First-principles data

Q: What does HSE06 give for orthorhombic Cu2 K2 Sn1 Te4 [Ibam, No. 72]?
A: The theoretical band gap is 1.0 eV.

Q: What does r2SCAN, against HSE06's band edges give for a phosphorus-on-sulfur substitution in zinc-blende BeS?
A: The acceptor ionization energy ΔEA from the valence band edge is 1.61 eV and the trap depth of the deepest defect level, relative to the nearest band edge is 1.61 eV.

Task: estimate the r2SCAN result for the (001) surface of orthorhombic Gd3 Zn11 [Immm, No. 71].
Answer: specific surface energy 1.3 J/m²

Q: What does PBE0 give for Ba7Bi(O2)8 [P1]?
A: The theoretical band gap is 2.6 eV.

Q: What does the study of doping limits (r2SCAN+rVV10, against HSE06's band edges) give for cubic Al1 In3 Sb4 [P-43m, No. 215]?
A: The n-type doping limit (E_CBM − EF) is -0.39 eV, the lowest Fermi level attainable by p-type doping, referenced to the VBM is -0.53 eV and the minimum of the electron and hole doping limits is -0.53 eV.

Task: estimate the r2SCAN+rVV10 result for monoclinic Ba1 In11 Mg1 [C2/m, No. 12].
Answer: formation energy from the elements -0.2 eV/atom

Task: estimate the r2SCAN result for orthorhombic Ga15 Ir24 La8 Zn1 [Cmm2, No. 35].
Answer: magnetization M 0.0 μ_B/atom

Q: What does r2SCAN give for MnZn15 [P-6m2]?
A: The incompressibility is 95 GPa.

Q: What does r2SCAN give for BaSi4O9 [P-6c2]?
A: The density is 3.80 g/cm³, the decomposition energy (negative if stable) is 9 meV atom⁻¹ and the atomization energy per atom is 6.41 eV/atom.

Q: What does r2SCAN+rVV10 give for orthorhombic Cu2 K1 Nb1 Se4 [Ama2, No. 40]?
A: The average volume per atom is 25 Å³/atom.
As measured, it has a volume of 25.42 Å³/atom (diffraction).

Q: What does BEEF-vdW, on RPBE's structures give for the (0001) surface of 1T-TiTe2 [P-3m1, No. 164]?
A: The BEEF-vdW hydrogen adsorption energy E_ads is 0.91 eV.

Q: What does r2SCAN give for rhombohedral Cr3 Ge2 V3 [R32, No. 155] (spin polarization neglected)?
A: The incompressibility is 226 GPa.

Q: What does RPBE give for the (114) surface of tetragonal Ag2 Bi1 Pd5 [I4/mmm, No. 139]?
A: The ΔE_H (RPBE) is -0.418 eV, the CO adsorption energy (RPBE) is -1.43 eV and the H adsorption energy minus CO adsorption energy (RPBE) is 1.01 eV.

Task: estimate the HSE06 result for monoclinic Cd1 O6 V2 [C2/m, No. 12].
Answer: theoretical band gap 4.3 eV

Task: estimate the r2SCAN result for KLiMgTe2 [I-4m2].
Answer: formation energy from the elements -1.2 eV/atom

Task: estimate the r2SCAN result for the (001) surface of tetragonal Sb2 Sc1 Zr3 [I4mm, No. 107].
Answer: specific surface energy 1.1 J/m²

Q: What does r2SCAN give for hexagonal N2 Pb1 Y3 [P63/mmc, No. 194]?
A: The average volume per atom is 19 Å³/atom.

Q: What does r2SCAN give for monoclinic Hf6 N5 [C2/m, No. 12]?
A: The average volume per atom is 13 Å³/atom.

Q: What does r2SCAN+rVV10 give for the (0001) surface of hexagonal Cu1 In3 Sc5 [P63/mcm, No. 193]?
A: The electron work function is 3.4 eV.

Task: estimate the r2SCAN+U (on a learned potential's structures, which DFT didn't relax again where its forces were small, with any size correction from that potential's own relaxations) result for trigonal Li2 Ni1 O2 [P-3m1, No. 164].
Answer: diffusion barrier of interstitial copper along the most favourable path 0.881 eV

Task: estimate the r2SCAN result for the (112) surface of tetragonal Al12 La1 [I4/mmm, No. 139].
Answer: specific surface energy 1.0 J/m²

Task: estimate the RPBE result for the (001) surface of stannite Cu2HgSnSe4 [I-42m, No. 121] (remark: relaxed again to a volume 10% larger than its try's).
Answer: ΔE_H (RPBE) 0.77 eV

Q: What does r2SCAN give for an interstitial sulfur atom in monoclinic Ge1 Pd6 Sr2 [C2/m, No. 12]?
A: The binding energy of a single interstitial S atom is 0.57 eV, the volume change on inserting one S atom is 27.6 Å³ and the S-induced change in net cell magnetic moment (one atom added) is 0.00 μB.

Task: estimate the HSE06 result for monoclinic Bi2 O7 Si2 [P21/c, No. 14].
Answer: theoretical band gap 3.9 eV